Calculated properties

In the lab, KZnF3 (Pm-3m) shows an electronic permittivity of 2.17 (single crystal, infrared reflectivity at room temperature). At the r²SCAN level, perovskite KZnF3 (Pm-3m) (on the r2SCAN+D4 structure) shows an ion-clamped dielectric constant of 2.27.

At the HSE06 level, Ca5(BO3)3F (Cm) shows a calculated smallest direct gap of 5.98 eV.

At the AM05 level, triclinic K2Mn(SO4)2·2H2O (P-1, no. 2) shows an a-axis lattice constant of 6.595 angstrom, a length of lattice vector b of 7.555 angstrom, a unit cell dimension c of 10.773 angstrom, a lattice angle α of 72.25 degrees, a lattice parameter β of 73.78 degrees and a lattice angle γ of 68.47 degrees.

As measured, RhGe (Pnma) has a volume of 15.01 Å³/atom (diffraction). According to optB88-vdW, RhGe (Pnma) has a volume of 16 A^3/atom.

When AlPd (phase not stated) is measured, the formation enthalpy is -180 kJ/mol. According to PET-OMATPES (a learned potential that was trained on r2SCAN), at its own relaxed structure and not DFT's, B2 AlPd has a ΔH_f of -0.9 eV/atom.

Measurements on Mn15Si26 (I-42d) find a band gap of 0.7 eV (single crystal, thermal gap, extrapolated to 0 K, corrected for MnSi precipitates, resistivity vs temperature). At the r²SCAN level, higher manganese silicide Mn15Si26 shows a calculated electronic band gap of 0.1 eV.

In the lab, Be4H2O9Si2 (Cmc21) shows a = 8.713, b = 15.268, c = 4.568 Å (diffraction, on the paper's own axes). At the r2SCAN+D4 level, bertrandite (Be4H2O9Si2) shows an a-axis lattice constant of 8.664 angstrom, a length of lattice vector b of 15.118 angstrom and a unit cell dimension c of 4.547 angstrom.

In experiments on Co2Ta (Fd-3m), the volume is 12.59 Å³/atom (diffraction). According to r²SCAN, cubic Laves phase Co2Ta has a volume of 13 A^3/atom.

In the lab, AsYb (Fm-3m) shows a = 5.698 Å (diffraction). According to rev-vdW-DF2, B1 AsYb has an a-axis lattice constant of 5.759 angstrom.

According to rev-vdW-DF2, tetragonal CdI6Tl4 (P4/mnc, no. 128) has a ΔH_f of -0.6 eV/atom.

As measured, BaO4W (I41/a) has a = 5.64, c = 12.689 Å (tetragonal). According to AM05, scheelite-type BaO4W has an a-axis lattice constant of 5.636 angstrom and a unit cell dimension c of 12.684 angstrom.

Measurements on CsO6ScSe2 (Pnma) find an optical gap of 5.2 eV (298 K, UV-vis diffuse reflectance). According to PBEsol with its own U and V, orthorhombic CsO6ScSe2 (Pnma, no. 62) (single point on the r2SCAN geometry) has a calculated electronic band gap of 4.6 eV.

According to vdW-DF3-opt2, B2 IrY (Pm-3m, no. 221) has a spin magnetic moment of Ir of 0.00 μ_B.

Experimentally, Bi2Fe4O9 (Pbam) has an ordered moment of 3.73 μB (single crystal, for Fe, 15 K, single-crystal neutron diffraction). At the AM05 level, Bi2Fe4O9 (Pbam) shows a spin magnetic moment of Fe of 3.39 μ_B and a spin magnetic moment of O of 0.33 μ_B.

As measured, Sr5Nb4O15 (P-3c1) has a volume of 13.30 Å³/atom (293 K, diffraction). According to r2SCAN0, Sr5Nb4O15 (P-3c1) has a volume of 13 A^3/atom.

In the lab, EuSe2 (I4/mcm) shows a = 6.396, c = 7.859 Å (tetragonal, single crystal, 273 K, single-crystal X-ray diffraction). At the PBE level, tetragonal EuSe2 (I4/mcm, no. 140) shows a unit cell dimension c of 7.717 angstrom.

In experiments on Ni (Fm-3m), the ordered moment is 0.62 μB (for Ni, neutron scattering). According to r²SCAN, Ni (Fm-3m) has a spin magnetic moment of Ni of 0.82 μ_B.

Experimentally, GeMg2 (Fm-3m) has a formation enthalpy of -103 kJ/mol (least negative of the published measurements). At the HSE06 level, cubic GeMg2 shows a ΔH_f of -0.3 eV/atom.

As measured, Cu6La4MnS10 (P-1) has a volume of 19.36 Å³/atom (diffraction). According to revPBE, triclinic Cu6La4MnS10 (P-1, no. 2) has a volume of 20 A^3/atom.

In the lab, Ba3S7Zr2 (P42/mnm) shows a volume of 26.32 Å³/atom (153 K, diffraction). According to optB88-vdW, Ruddlesden-Popper Ba3S7Zr2 (P42/mnm, no. 136) has a volume of 27 A^3/atom.

In the lab, BLiO3Sr (P21/c) shows a = 6.476, b = 6.684 Å (diffraction, on the paper's own axes). At the r2SCAN+D4 level, monoclinic BLiO3Sr (P21/c, no. 14) shows an a-axis lattice constant of 6.394 angstrom, a length of lattice vector b of 6.721 angstrom, a unit cell dimension c of 7.580 angstrom and a lattice parameter β of 121.88 degrees.

As measured, BeF4Li2 (R-3) has a volume of 10.82 Å³/atom (diffraction). At the BLYP level, phenakite-type BeF4Li2 shows a volume of 11 A^3/atom.

Measurements on Ca3Ga3TaSi2O14 (P321) find a = 8.112, c = 4.986 Å (diffraction). At the PBE+D3 level, Ca3Ga3TaSi2O14 (P321) shows an a-axis lattice constant of 8.129 angstrom and a unit cell dimension c of 4.996 angstrom.

Measurements on Be (P63/mmc) find a bulk modulus of 119 GPa (isothermal). At the r2SCAN+D4 level, hexagonal Be (P63/mmc, no. 194) shows a compression modulus of 126 GPa.

When Cr2FeO4 (Fd-3m) is measured, the bulk modulus is 203.3 GPa (chromite, spinel, single crystal, 298 K, adiabatic). At the vdW-DF3-opt2 level, cubic Cr2FeO4 (Fd-3m, no. 227) shows a compression modulus of 188 GPa.

Experimentally, Cr2MnS4 (Fd-3m) has an ordered moment of 4.7 μB (for Mn, at 4.2 K, by neutron diffraction) and an ordered moment of 3 μB (powder, for Cr, 4.2 K, neutron diffraction). According to r²SCAN, spinel Cr2MnS4 has a spin magnetic moment of Mn of 4.14 μ_B and a spin magnetic moment of Cr of 2.79 μ_B.

According to HSEsol, spinel Cr2Se4Zn has a ΔH_f of -0.9 eV/atom.

As measured, CrBr3 (R-3) has a volume of 25.74 Å³/atom (diffraction). At the vdW-DF-cx level, CrBr3 (R-3) shows a volume of 26 A^3/atom.

As measured, Rb4Ge(P2S6)2 (monoclinic) has a band gap of 3.0 eV. According to PBEsol, Rb4Ge(P2S6)2 (C2/c) has a calculated electronic band gap of 2.1 eV.

In experiments on Zr (P63/mmc), the longitudinal speed of sound is 4650 m/s, or 4.65 km/s (hexagonal, 298 K), the transverse speed of sound is 2250 m/s (hexagonal, 298 K) and the Debye temperature is 290 K (calorimetric, limit T to 0 K). According to revPBE, α-Zr (P63/mmc) has a P-wave velocity of 4.66 km/s, a v_T of 2.38 km/s and a T_D of 275 K.

According to PBE+D3, cubic GaPd2Zr (Fm-3m, no. 225) has a ΔH_f of -0.8 eV/atom.

Experiment gives NbO4Sm (C2/c) a band gap of 4.95 eV (monoclinic fergusonite, powder, UV-vis diffuse reflectance). According to r2SCANh, fergusonite NbO4Sm (remark: 4f levels left out) has a calculated electronic band gap of 5.1 eV.